DFT results

- U3Si2B4 (Cmmm, orthorhombic): r²SCAN volume 13.1 Å³ per atom
- Ti2ScNaO6 (R3, rhombohedral): r²SCAN volume 10.9 Å³ per atom
- Lu3BC3 (P4/mmm, tetragonal): r²SCAN volume 13.9 Å³ per atom
- clinopyroxene CoCaSi2O6: r²SCAN+rVV10 volume 10.9 Å³ per atom [lab value: volume 11.09 Å³/atom (diffraction)]
- KSeO3 (P21/m, monoclinic): r²SCAN volume 19.5 Å³ per atom
- ThTa7N2 (P4/mmm): r²SCAN volume 17.5 Å³ per atom
- Ac2VTcO6 (R-3): r²SCAN volume 13.0 Å³ per atom
- orthorhombic SiP2 (Pbam): r²SCAN+rVV10 volume 20.6 Å³ per atom [lab value: SiP2 (Pa-3): volume 15.28 Å³/atom (diffraction)]